ZrSi₅N₈ in R3̄m was studied in PBEsol, where its lowest zone-centre optic mode frequency (negative when imaginary) equals 94.35 cm⁻¹, its mean high-frequency relative permittivity equals 6.544, its directionally averaged lattice thermal conductivity κ_L at 300 K equals 6.929 W/m·K, its lattice contribution to the thermal conductivity normal to the c axis at 300 K equals 6.161 W/m·K, its lattice thermal conductivity in the c direction at 300 K equals 8.463 W/m·K and its Tr(κ_L)/3 at 300 K with zero isotopic mass variance equals 7.002 W/m·K.

Within PBEsol, CdLa₃Y₂ in P4/mmm is found to have a (ρλ)_c of 29.60 10⁻¹⁶ Ω m².

Ca6AlPbO2 in Fm-3m was studied in HSE06, where its ΔE_f equals -1.43 eV/atom.

Sb3GaN2As2 in Cmm2 (on the lattice of In3GaN2As2) was studied in r²SCAN, where its density of states N(E) averaged over approximately E_F ± 0.2 eV equals 0.281 states/eV per atom.

MnFe2Pt3 in P4/mmm was studied in LDA (remark: not the ground state), where its net magnetic moment μ equals 1.77 μB per atom.

Experiment gives PbAl2O4 (P1) a volume of 14.14 Å³/atom (diffraction). Within HSE06, PbAl₂O₄ in P6₃22 is found to have a volume per atom of 14.2 Å³ per atom.

Within r²SCAN, ordered PbSe₀.₈Te₀.₂ in R3̄m (at 8 GPa) is found to have a lowest zone-centre optic mode frequency (negative when imaginary) of 40.93 cm⁻¹.

Within PBEsol, BaSrCu₄O₄ in I4̄m2 is found to have an orientationally averaged effective hole mass (harmonic average) of 1.346 mₑ, a Voigt–Reuss–Hill shear modulus of 24.77 GPa, a VRH Young's modulus of 67.32 GPa, an ω_max(Γ) of the simulation cell of 598.2 cm⁻¹, a formation energy referenced to the I41/amd phases of BaCu₂O₂ and SrCu₂O₂ of 6.732 meV per atom and a Poisson's ratio (Voigt–Reuss–Hill average) of 0.359.

Within r²SCAN, Ga₅AlP₂As₄ in R3 (+3.6% uniaxial strain along [1-100]) is found to have a computed bandgap of 0.97 eV.

Within PBEsol, Ga4PBiSb2 in Pmm2 is found to have a volume per atom of 26.9 Å³ per atom.

Within r²SCAN, RbNaLi₂Se₂ in P4mm (on the lattice of RbNaLi2S2) is found to have a nearest-neighbor distance averaged over all atoms of 2.709 Å and an average distance from the Se site to its 4 nearest neighbors of 2.531 Å.

Within PBEsol, AgCu in Amm2 is found to have a density of states N(E) averaged over approximately E_F ± 0.2 eV of 0.330 states/eV per atom.

Within PET-OMAD-S+D3(BJ) (machine-learned potential), MgGa2SnN4 in I-42m is found to have a Voigt–Reuss–Hill shear modulus of 76.25 GPa, a VRH Young's modulus of 197.2 GPa, an elastic tensor component C11 of 214.1 GPa, an elastic tensor component C12 of 128.7 GPa, an elastic tensor component C13 of 129.4 GPa and an elastic tensor component C33 of 226.4 GPa.

Within HSE06, AlHfTaO₆ in P4₂nm (on the lattice of ScHfTaO6) is found to have a computed bandgap of 4.40 eV.

MgZn₂WAs₄ in I4̄2m was studied in HSE06, where its density of states N(E) averaged over approximately E_F ± 0.2 eV equals 0.030 states/eV per atom.

Experimentally, CuGaSe2 (I-42d) has a formation enthalpy of -316.6 kJ/mol. Within MS2, CuGaSe2 in P3m1 is found to have a ΔE_f of -0.35 eV/atom.